First-principles data

formula	symmetry	system	theory	remark	result	experiment
ZrVF6	No. 139	neutral Zr(V), 32-atom cell	PBEsol	-	total spin moment m_s of the cell 1 μ_B; largest atomic spin magnetic moment 2.046 μ_B	-
YAlO3	R-3c	(11-20) surface, 8.0 Å film	RPBE	-	computed direct gap E_g,dir 4.001 eV	-
ordered Hf0.5Zr0.5S3	No. 6	-	PET-OMat-S+D3(BJ) (machine-learned potential)	-	V/N 20.0 A^3/atom	-
ordered CrBr2.5Cl0.5	-	two-dimensional structure	PBEsol	-	largest atomic spin magnetic moment 2.885 μ_B	-
Si6C5Ge	No. 25	neutral Va(C) (site 3 of 3), 48-atom cell	r2SCAN	-	average outward displacement of the defect's nearest neighbors -0.067 Å; displacement d_max of the most displaced host atom 0.379 Å	-
Sn3SSe5	-	neutral Va(Se) (site 1 of 5) in a sheet, 27-atom cell	PBEsol	-	distance between the outermost atomic planes 3.554 Å; average outward displacement of the defect's nearest neighbors 0.120 Å; displacement d_max of the most displaced host atom 0.510 Å	-
(010)-oriented Hf3CN2 surface	No. 71	4.6 Å film	PBE	-	average nearest-neighbor distance 2.203 Å; vertical distance between the film's topmost and bottommost nuclei 2.380 Å; minimum interatomic distance 2.193 Å	-
Zn2STe	P3m1	-	PBEsol+D3(BJ)	-	computed direct gap E_g,dir 0.251 eV	-
Ir	-	(111) thin film, about 11 Å thick, with Pd for the outermost Ir	r2SCAN	-	E_vac − E_F 4.97 eV	-
La4Al3GaO12	R-3	-	PBE+D3	-	directionally averaged hole effective mass (harmonic mean) 1.673 m_e	-
alpha-NiS	-	-	LDA	doubtful: it includes the strain energy of another functional's geometry	formation energy -0.49 eV/atom	formation enthalpy = -92.8 kJ/mol, or -0.481 eV/atom (NiAs type, 298 K)
cubic K2SiF6	-	-	r2SCAN	-	computed largest energy gap near the Fermi level 8.634 eV; computed highest occupied to lowest unoccupied eigenvalue gap 8.634 eV	optical gap = 9.6 eV (powder, 7.3 K, exciton peak in synchrotron VUV luminescence excitation spectrum)
Cd	Fm-3m	(111) surface, 17.7 Å film	PBEsol	-	average nearest-neighbor distance 3.070 Å; vertical distance between the film's topmost and bottommost nuclei 15.19 Å; minimum interatomic distance 3.055 Å	-
3R-GaSe	-	two-dimensional structure, 3 layers	rev-vdW-DF2	doubtful	electron affinity (EA) 4.42 eV	GaSe (phase not stated): electron affinity = 3.35 eV
Pt7Au	No. 225	-	SevenNet-l3i5 (machine-learned potential)	-	V/N 16.0 A^3/atom	-
(100)-oriented tetragonal HfO2 surface	-	5.4 Å film	HSE03	-	computed direct gap E_g,dir 3.689 eV	bulk HfO2 (phase not stated): smallest direct gap = 5.9 eV